Calculations on Te2O3F2 [P-1] (+2% biaxial strain in the (001) plane) with r2SCAN+D3(BJ) yield a lattice parameter b of 6.367 Å, a lattice parameter c of 6.809 Å, a volumetric mass density of 5.446 g/cm^3, a mean nearest-neighbour distance of 1.914 Å, a smallest first-neighbour distance of oxygen of 1.882 Å and a distance from oxygen to the furthest atom in its first coordination sphere of 2.127 Å. Experimentally, Te2O3F2 (P-1) has a = 5.153, b = 6.257, c = 6.888 Å (single crystal, single-crystal X-ray diffraction, on the paper's own axes). With r2SCAN meta-GGA, we obtain for Zr₂HfSc [No. 65] a formation energy from the elements of 0.06 eV per atom. With DFT-LDA, we obtain for BiSbAlS4Br [Cm] (-2.4% biaxial strain in the (001) plane, other dimensions held) a strain energy per atom of 11.41 meV/atom and an average in-plane stress (tensile positive) of -3.526 GPa. With DFT (PBEsol), we obtain for AlAgSiTe₃Se [No. 1] a static dielectric constant of 12.0. Calculations on PtMoNb₂ [No. 123] (at the lattice parameters of Nb₂MoCu) with SCAN yield a N(E) within ~0.2 eV of E_F of 0.856 states/eV per atom and a Fermi velocity averaged over the Fermi surface of 3.940 10⁵ m/s. Calculations on Al₂Cu₄NbTi [No. 25] with r2SCAN meta-GGA yield a formation energy from the elements of -0.14 eV per atom. Calculations on Ca₃GeO [No. 74] (at the lattice parameters of Ca₃SiO) with DFT (PBEsol) yield a maximum zone-centre vibrational frequency of the computational cell of 386.2 cm⁻¹. Calculations on Ca5Sb2OTe [P4/mmm] with SevenNet-0 (machine-learned potential) yield a polycrystalline shear modulus in the Voigt-Reuss-Hill approximation of 20.59 GPa, a Young's modulus (Voigt–Reuss–Hill average) of 53.26 GPa, an elastic stiffness coefficient c11 of 70.77 GPa, an elastic stiffness coefficient c12 of 30.09 GPa, an elastic stiffness coefficient c13 of 28.76 GPa and an elastic stiffness coefficient c33 of 70.41 GPa.